First-principles data

| compound | symmetry | case | theory | result | measured |
|---|---|---|---|---|---|
| K2IrBr6 | P4/mnc | - | r²SCAN | net moment 0.0 μB per atom | - |
| cubic Tl₂TiF₆ | No. 225 | - | PBEsol, harmonic | lowest optical phonon at Γ (negative if imaginary) by PBEsol -28 cm⁻¹; highest phonon at Γ without the LO shift by PBEsol 583 cm⁻¹; lowest phonon among the waves that double the cell (negative if imaginary) by PBEsol -14 cm⁻¹; most imaginary phonon (negative, or 0 if there is none) by PBEsol -28 cm⁻¹; top of the phonon spectrum by PBEsol 616 cm⁻¹ | - |
| monoclinic ThSbO | No. 12 | - | r²SCAN | energy of formation -2.4 eV per atom | - |
| tetragonal Ti₃SnH₂ | No. 131 | - | r²SCAN | volume 13 Å³ per atom | - |
| rhombohedral LiMn₅Ge₂ | No. 160 | - | GGA-PBE | energy of formation -0.1 eV per atom | - |
| tetragonal Mg₃Cd₃Se₂S₄ | No. 115 | - | HSE | calculated band gap 2.4 eV | - |
| triclinic Ni₅V₂O₁₀F₂ | No. 1 | - | r²SCAN+rVV10 | largest atomic moment 1.63 μB; magnetisation 0.00 T; lead of parallel spins over the best other order -16.7 meV per magnetic atom | - |
| orthorhombic K₂CdSiS₄ | No. 21 | - | HSEsol | volume 23 Å³ per atom | - |
| monoclinic CaMgMnN₂ | No. 11 | - | HSE | calculated least direct gap 2.13 eV | - |
| rhombohedral EuSiF₆ | No. 148 | - | GGA-PBE | energy of formation -3.4 eV per atom | - |
| RbHgF2 | I4/mmm | - | r²SCAN | density 6.78 g/cm³; energy above competing phases 148 meV/atom; cohesive energy 2.71 eV/atom | - |
| tetragonal MoPt₂Al₇ | No. 139 | - | r²SCAN | energy of formation -0.6 eV per atom | - |
| β-MnO2 | P42/mnm | transition: Néel | r²SCAN+U+rVV10 fit to orders | Curie-Weiss temperature by the fit to orders -189 K | Curie-Weiss temperature -783 K (β (rutile), single crystal, Curie-Weiss fit above the Néel temperature, magnetic susceptibility) |
| trigonal Zn₃In₂S₆ | No. 156 | - | DD-RSH-CAM with spin-orbit coupling | calculated excess of the least direct gap over the band gap by DD-RSH-CAM 0.00 eV | - |
| tetragonal MnIF₇ | No. 129 | - | r²SCAN | energy of formation -2.0 eV per atom | - |
| hexagonal RbAgSe | No. 194 | - | r²SCAN | volume 30 Å³ per atom | - |
| hexagonal RhPd | No. 194 | no spin | r²SCAN | volume 14 Å³ per atom | - |
| Li2PtH6 | Fm-3m | - | GGA-PBEsol | net moment 0.0 μB per atom | - |
| tetragonal Li₄TeO₅ | No. 87 | - | r²SCAN+rVV10 | volume 9 Å³ per atom | Li4TeO5 (P-1): volume 9.12 Å³/atom (diffraction) |
| rhombohedral Cs₂MoTcCl₉ | No. 160 | - | r²SCAN+U | density 3.12 g/cm³ | - |
| cubic KSr₃SiCl₃ | No. 221 | - | HSEsol | energy of formation -1.7 eV per atom | - |
| Y5Pt2Bi | I4/mcm | - | r²SCAN | volume 26 Å³ per atom | - |
| Ge2HF7 | R3m | - | rev-vdW-DF2 | calculated band gap 5.8 eV | - |
| monoclinic Li₈B₂N₄(CN₂) | No. 12 | - | r²SCAN+rVV10 | density 1.76 g/cm³; energy above competing phases 30 meV/atom; cohesive energy 4.54 eV/atom | - |
| cubic Rh₂CuGa | No. 225 | - | r²SCAN | volume 13 Å³ per atom | - |
| cubic perovskite CsCaCl3 | Pm-3m | - | r²SCAN | bulk modulus 28 GPa | bulk modulus 25.3 GPa (cubic perovskite, 290 K, high-pressure neutron powder diffraction) |
| orthorhombic TiMo₂C₂ | No. 36 | - | GGA-PBEsol | energy of formation -0.5 eV per atom | - |
| Mn5FeAl2 | P-4m2 | - | r²SCAN+rVV10 | lead of parallel spins over the best other order -106 meV per magnetic atom | - |
| tetragonal KCdBi₂ | No. 139 | - | r²SCAN | shear modulus 11 GPa; Young's modulus 28 GPa | - |
| NaCl | Cmmm | - | r²SCAN | net moment 0.0 μB per atom | - |
| tetragonal Cs₂KOsO₆ | No. 113 | - | r²SCAN | volume 19 Å³ per atom | - |
| tetragonal RbLi₃TiO₄ | No. 87 | - | r²SCAN | energy of formation -2.5 eV per atom | - |